Computed values

1. BaTiN2 in P4/nmm: r2SCAN+rVV10 formation energy from the elements -1.60 eV per atom
2. SnBrCl in Cm, monoclinic: r2SCAN+rVV10 formation energy from the elements -0.93 eV per atom
3. Au2KFrCl6 in P2_1/m, monoclinic: HSEsol formation energy from the elements -1.09 eV per atom
4. MgCa2Ge2 in P4/mbm, tetragonal: GGA-PBE formation energy from the elements -0.54 eV per atom
5. Re4LaP12 in Im-3, cubic: r²SCAN formation energy from the elements -0.43 eV per atom
6. Ir5Lu in F-43m, cubic: GGA-PBE formation energy from the elements -0.04 eV per atom
7. K2CeBr6 in C2/m: r2SCAN+rVV10 formation energy from the elements -1.89 eV per atom
8. NiCo2O4 (nickel cobaltite) in P2_1/m, monoclinic: r2SCAN+U formation energy from the elements -1.12 eV per atom
9. FeI2 in Pnnm: r²SCAN formation energy from the elements -0.27 eV per atom; vs lab value: FeI2 (P-3m1): formation enthalpy -118.1 kJ/mol (powder, 298.15 K, solution calorimetry in aqueous KBr and Br2)
10. Bi2Se3 (bismuth selenide) in Immm, orthorhombic: r2SCAN+rVV10 formation energy from the elements -0.36 eV per atom; vs lab value: Bi2Se3 (R-3m): formation enthalpy -140.2 kJ/mol, or -0.2906 eV/atom (298 K)
11. LaI3 (lanthanum iodide) in Cmcm, orthorhombic: r²SCAN formation energy from the elements -1.78 eV per atom; vs lab value: formation enthalpy -700 kJ/mol (orthorhombic)
12. NaMg3InTe5 in C2221: r2SCAN+rVV10 formation energy from the elements -0.88 eV per atom